ordered Mg0.2Cd0.8Te (R3m), +0.75% uniaxial deformation along [1-100] by r²SCAN -> calculated band gap 1.36 eV
RbGeAs (P3m1), keeping the KGeAs lattice by sX-LDA -> calculated band gap 0.38 eV
wurtzite InSb, +1.5% uniaxial deformation along [0001] by HSE -> calculated band gap 0.25 eV; vs experimental value: unstrained InSb (F-43m): band gap 0.16 eV
Hf2SnPtSe8 (P2/m), +1.2% uniaxial deformation along [100] by rVV10 -> calculated band gap 0.00 eV
CdAlBiS (R3m) by MS-PBEl -> calculated band gap 0.00 eV
Y3ScC2 (R-3m) by HSE12s -> calculated band gap 0.00 eV
ScZrRuFe (F-43m) by HSE -> calculated band gap 0.00 eV
Fr2PBr5 (I4mm) by HSE -> calculated band gap 3.33 eV
ordered Cd2PbS0.5Se2.5 (P3m1), keeping the Cd4Hg2SSe5 lattice by r²SCAN -> calculated band gap 0.93 eV
Mg6ZnO7 (R-3m), under 2 GPa pressure by r²SCAN -> calculated band gap 4.40 eV
SrAuZn2Sn (I4mm) by HSE -> calculated band gap 0.00 eV
Tl2SrSnTe4 (I-42m) by HSE12s -> calculated band gap 1.03 eV
Ti3N (R-3c) by optB88-vdW -> calculated band gap 0.00 eV
ordered Ta5Si0.5Ge0.5 (C2/m) by HSE12s -> calculated band gap 0.00 eV
KRhTeSe (R3m) by HSE -> calculated band gap 1.45 eV
BaSrAg4 (Immm), on the lattice of BaSrCu4 by HISS -> calculated band gap 0.00 eV
YInO3 (Pnma), +2.25% shear strain between [001] and [010] by r²SCAN -> calculated band gap 3.43 eV; vs experimental value: unstrained YInO3 (P63cm): band gap 3.8 eV (powder, diffuse reflectance edge)
MoV2S6 (R-3), +1.6% uniaxial deformation along [11-20] by optB88-vdW -> calculated band gap 0.00 eV
Hf4AuSnN2 (P-6m2) by r²SCAN+rVV10 -> calculated band gap 0.00 eV
Cs2PbCl2At2 (I4/mmm), +1% uniaxial deformation along [110] by BEEF-vdW -> calculated band gap 2.45 eV
ordered MgS0.25Se0.75 (I-42m) by HSE -> calculated band gap 3.76 eV
LaAg5F8 (I-4m2) by r²SCANh+SOC -> calculated band gap 2.18 eV
PtN2 (Pa-3), +0.8% (001) biaxial strain by DFT-LDA -> calculated band gap 1.36 eV
ordered Rb0.5K2.5P (P3m1), under biaxial strain of +1.5% in the (0001) plane, other dimensions fixed by Hartree-Fock -> calculated band gap 5.04 eV
YZn2Al (R-3m) by r²SCAN -> calculated band gap 0.00 eV
Zr2ZnIn (P4/mmm) by HISS -> calculated band gap 0.00 eV
Au3SnSb2 (I4/mmm) by HSE -> calculated band gap 0.00 eV
AuZn (Pmma), keeping the AuAg lattice by HSE12 -> calculated band gap 0.00 eV; vs experimental value: unstrained AuZn (CsCl type, Pm-3m): band gap 0 eV (a metal, no gap)
Pb3Zn2S2Se3 (R3m) by r²SCAN+rVV10 -> calculated band gap 0.45 eV
CdCN2 (R-3m), -0.5% (0001) biaxial strain by MN12-SX -> calculated band gap 3.33 eV
cubic perovskite SrSiO3, under 10 GPa pressure by TPSSh -> calculated band gap 4.79 eV
RbCdYBr6 (P312) by r²SCAN -> calculated band gap 3.94 eV